Calculated properties

Mg2HfZr3N6 (C2/m) by PBEsol -> volume 11 Å³/atom
BaNiO2 (P6/mmm, #191) by r²SCAN+U -> volume 16 Å³/atom [observed: BaNiO2 (Cmcm): volume 15.58 Å³/atom (diffraction)]
K2LiCoH6 (P-3m1, #164) by r²SCAN+rVV10 -> volume 12 Å³/atom
VW2B6 (R-3m, #166) by r²SCAN+rVV10 -> volume 9 Å³/atom
Sc3Mg7N2 (R-3m, #166) by r²SCAN -> volume 19 Å³/atom
Tl3Al5As8 (P-4, #81) by r²SCAN+rVV10 -> volume 25 Å³/atom
SrNi12B6 (R-3m, #166) by r²SCAN -> volume 10 Å³/atom [observed: volume 10.42 Å³/atom (diffraction)]
WReB4 (Pmmn) by r²SCAN -> volume 9 Å³/atom
Lu3NbOs4 (P4/mmm, #123) by r²SCAN+rVV10 -> volume 18 Å³/atom
Zr2TaNb6Pb (Pmma, #51) by PBEsol -> volume 19 Å³/atom
Cu4Co3AlO8 (R-3m) by r²SCAN+U -> volume 10 Å³/atom
LaYGa2O6 (Pmn21) by r²SCAN -> volume 11 Å³/atom